Calculated properties

Formula & Space group & Theory & Average volume per atom [Å^3/atom] & measured \\
\hline
BaCaO2 & P4/mmm & rigid-ion Morse (force field) & 17.5 & - \\
ScCuSe2 & P3m1 & MACE-MPA-0 (machine-learned potential) & 21.4 & - \\
IrBiP & P21/c & PET-OMat-S (machine-learned potential) & 20.3 & - \\
Mg2GaAl2 & P2/m & MS-B86bl & 19.0 & - \\
ScCoGe & P-62m & PBEsol & 14.7 & - \\
Cs2PbCl2IBr & Fmm2 & PET-MAD-S 1.6 (machine-learned potential) & 42.9 & - \\
Ta2Co & I4/mcm & PBEsol & 15.1 & volume = 15.49 Å³/atom (diffraction) \\
Cu5Sn & Cmmm & PET-OMat-S (machine-learned potential) & 13.6 & - \\